elpasolite Cs2LiYCl6 (Fm-3m): calculated and measured properties

### Lattice constant a
| source | value | notes |
|---|---|---|
| lab | 10.479 Å | elpasolite (cubic K2NaAlF6 type), powder X-ray diffraction |
| lab | 10.486 Å | diffraction |
| r2SCAN meta-GGA | 10.49 Å | calculated |
| HSE06 hybrid DFT | 10.55 Å | calculated |
| DFT (PBEsol) | 10.36 Å | calculated |
| DFT (PBE) | 10.61 Å | calculated |

### Band gap
| source | value | notes |
|---|---|---|
| lab | 7.5 eV | estimate from optical spectroscopy |
| revPBE | 5.03 eV | calculated |
| r2SCAN+rVV10 | 5.42 eV | calculated |
| DD-r2SCANH | 8.22 eV | calculated |
| r2SCAN meta-GGA | 5.46 eV | calculated |
| TASK | 6.54 eV | calculated |
| vdW-DF-C09 | 4.78 eV | calculated |
| PBE0 | 7.15 eV | calculated |
| DFT (PBE) | 4.94 eV | calculated |
| WC | 4.78 eV | calculated |
| HSE06 hybrid DFT | 6.33 eV | calculated |
| GW (G0W0@PBE) | 7.75 eV | calculated |
| DFT-LDA | 4.70 eV | calculated |
| HSE03 | 6.12 eV | calculated |
| DFT (PBEsol) | 4.85 eV | calculated |

### Volume
| source | value | notes |
|---|---|---|
| lab | 28.82 Å³/atom | diffraction |
| PBE0 | 29.29 Å³/atom | calculated |
| AM05 | 29.13 Å³/atom | calculated |
| CHGNet 0.3.0 (machine-learned potential) | 29.86 Å³/atom | calculated |
| DFT-LDA | 25.97 Å³/atom | calculated |
| PET-MAD-S 1.6 (machine-learned potential) | 28.89 Å³/atom | calculated |
| vdW-DF-C09 | 27.62 Å³/atom | calculated |
| HSE06 hybrid DFT | 29.34 Å³/atom | calculated |
| optB88-vdW | 28.55 Å³/atom | calculated |
| DFT (PBE) | 29.88 Å³/atom | calculated |
| PET-OMat-S (machine-learned potential) | 29.92 Å³/atom | calculated |
| MACE-MPA-0 (machine-learned potential) | 30.22 Å³/atom | calculated |
| PET-OMAD-S+D3(BJ) (machine-learned potential) | 26.34 Å³/atom | calculated |
| r2SCAN meta-GGA | 28.87 Å³/atom | calculated |
| DFT (PBEsol) | 27.77 Å³/atom | calculated |

### Density
| source | value | notes |
|---|---|---|
| lab | 3.31 g/cm³ | - |
| PBE0 | 3.26 g/cm³ | calculated |
| r2SCAN+rVV10 | 3.4 g/cm³ | calculated |
| r2SCAN meta-GGA | 3.3 g/cm³ | calculated |
| DFT (PBE) | 3.191 g/cm³ | calculated |
| DFT (PBEsol) | 3.435 g/cm³ | calculated |
| HSE06 hybrid DFT | 3.251 g/cm³ | calculated |